DFT results

Formula  Symmetry  Case  Functional  Remark  Result  observed
Ga4InAs4Sb(100)  Imm2  film thickness 8.3 Å  HSE06  -  calculated energy gap 1.3 eV  -
Al5Zn3  R-3m  -  PBEsol  -  ΔHf 0.0 eV atom⁻¹  -
SnScMg2  P4/mmm  substitutional In on the Sn site (In_Sn), substituted fraction x = 1/8  PBEsol  -  average DOS within approximately ±0.4 eV of the Fermi level 0.392 states/eV per atom  -
Y3AgZn2  P4/mmm  (101) surface, 13.4 Å film  PBEsol  -  work function Φ 3.4 eV  -
MoWSe2Te2  Cm  2D form, layer count 3  HSE06+D3  -  calculated energy gap 1.5 eV  -
TlLiCs2Cl6  Fm-3m  neutral missing Cl atom (v_Cl), 30-atom supercell, elemental reference states  HSE06  doubtful: it includes the strain energy of another functional's geometry  E_f 1.5 eV  -
Ni4Pt3(11-20)  R-3m  film thickness 6.6 Å  PBEsol  -  net spin moment 0.5 μB per atom  -
Ir11PdTa4  Ama2  two widely spaced dopants  MACE-MPA-0 (machine-learned potential)  -  pair interaction energy (negative = attractive) -0.052 eV  -
Hg3AsS4Cl  P63mc  substitutional O on the Cl site (O_Cl), substituted fraction x = 1/4  PBEsol  doubtful: it relaxed to a cell whose proportions differ from the given one's by over 8%  calculated maximum bandgap in the neighbourhood of the Fermi energy 0.742 eV; calculated energy gap between occupied and unoccupied states 0.000 eV  Hg3AsS4Cl (P63mc): optical gap = 2.41 eV (taken as an indirect gap, at room temperature, from a Tauc plot of absorption, on a single crystal)
Cu3Ni4Co5  Cm  -  r2SCAN  -  ΔHf 0.1 eV atom⁻¹  -
MgTiAu4  P4/mmm  -  r2SCAN  -  a-axis lattice constant 3.418 Å; c-axis lattice parameter 8.799 Å; calculated density 13.89 g/cm³; average nearest-neighbor distance 2.795 Å; shortest interatomic distance 2.776 Å  -
YPo  Fm-3m  -  HSE06  -  average DOS within approximately ±0.2 eV of the Fermi level 0.584 states/eV per atom; mean magnitude of the group velocity on the Fermi surface 7.950 10⁵ m/s  -